C14H12F4At2N2 (P2_1/c, no. 14) was studied in r2SCAN-L, where its calculated lowest direct band-gap energy E_dir equals 3.122 eV.
C4H10N4O2 (P2_1/c, no. 14) was studied in HSE06+D3, where its calculated lowest direct band-gap energy E_dir equals 5.905 eV.
RuO4 (C2/c, no. 15) (+0.75% uniaxial strain along [100]) was studied in HSE06+D3(BJ), where its calculated lowest direct band-gap energy E_dir equals 3.574 eV and its median optical transition energy E_med equals 6.327 eV.
Measurements on unstrained Bi2Te3 (R-3m) find a smallest direct gap of 0.18 eV. Within GLLB-SC, Bi2Te3 (P-3m1, no. 164) (+2% biaxial strain in the (0001) plane) is found to have a calculated lowest direct band-gap energy E_dir of 1.092 eV.
Within SCAN0, Cs2CAs2 (I4/mmm) is found to have a calculated lowest direct band-gap energy E_dir of 2.919 eV and a median optical transition energy E_med of 5.448 eV.
Within r2SCAN, Mg2ZrTiPt4Bi4 (I-4, no. 82) (on the lattice of Mg2ZrTiNi4Bi4) (remark: doubtful: the gap is so narrow that the bands may be crossed or inverted) is found to have a calculated lowest direct band-gap energy E_dir of 0.124 eV.
Ge3Si3N8 (P-6, no. 174) was studied in GAM, where its calculated lowest direct band-gap energy E_dir equals 3.297 eV.
Cd2BiPS6 (Cmc2_1, no. 36) was studied in B3LYP, where its calculated lowest direct band-gap energy E_dir equals 2.360 eV.
Al2GeSe (I-42d, no. 122) (-0.8% biaxial strain in the (001) plane) was studied in DD-r2SCANH, where its calculated lowest direct band-gap energy E_dir equals 2.138 eV.
Within r2SCAN+D3(BJ), Hf2TiS4Se2 (Cm) (+1% biaxial strain in the (001) plane) is found to have a calculated lowest direct band-gap energy E_dir of 0.644 eV.
In experiments on ScNbO4 (monoclinic wolframite-type, P2/c), the band gap is 4.8 eV (powder, UV-vis diffuse reflectance). Within HSE06, ScNbO4 (P-4m2, no. 115) is found to have a calculated lowest direct band-gap energy E_dir of 3.612 eV.
Within HSE06, Pb3SnSe4 (R-3m, no. 166) is found to have a calculated lowest direct band-gap energy E_dir of 0.496 eV.
Within LDA, GeS2 (P42/nmc) (+3% uniaxial strain along [001], other dimensions held) is found to have a calculated lowest direct band-gap energy E_dir of 1.315 eV.
Cd4MgHgBe2Te8 (Imm2, no. 44) (+3.6% shear strain between [001] and [010]) was studied in LDA, where its calculated lowest direct band-gap energy E_dir equals 0.690 eV.
Within DD-r2SCANH, Sr4PBiS (I4mm, no. 107) (at 1 GPa) is found to have a calculated lowest direct band-gap energy E_dir of 1.354 eV.
C6H8Br4Hg2N2 (P-1) was studied in DD-RSH-CAM, where its calculated lowest direct band-gap energy E_dir equals 5.529 eV.
BaSrZn2Cl8 (I-4, no. 82) was studied in GLLB-SC, where its calculated lowest direct band-gap energy E_dir equals 7.512 eV.
Within DD-PBE0, Ge8H26Al2N4 (P-1, no. 2) is found to have a calculated lowest direct band-gap energy E_dir of 6.162 eV.
In2Al5P5Sb2 (R3m) (+3% uniaxial strain along [11-20]) was studied in r2SCAN, where its calculated lowest direct band-gap energy E_dir equals 0.585 eV.
Within HSE06, PNbO4 (C2/c) is found to have a calculated lowest direct band-gap energy E_dir of 3.542 eV and a median optical transition energy E_med of 7.884 eV.
Within LDA, C16H6F4N2O2 (P21/c) (at 6 GPa) is found to have a calculated lowest direct band-gap energy E_dir of 0.895 eV.
Within HSE06+D3(BJ), C4H10Se (P2_1, no. 4) (at 4 GPa) is found to have a calculated lowest direct band-gap energy E_dir of 4.425 eV and a hole conductivity effective mass (directional harmonic mean) of 2.841 m_e.
Within PBEsol, CaIn2SiO6 (Cc, no. 9) (-2.4% biaxial strain in the (001) plane) is found to have a calculated lowest direct band-gap energy E_dir of 2.274 eV.
In experiments on Al2O3 (sapphire, R-3c), the band gap is 9.0 eV (300 K). Al2O3 (Pnma) was studied in r2SCAN, where its calculated lowest direct band-gap energy E_dir equals 4.465 eV.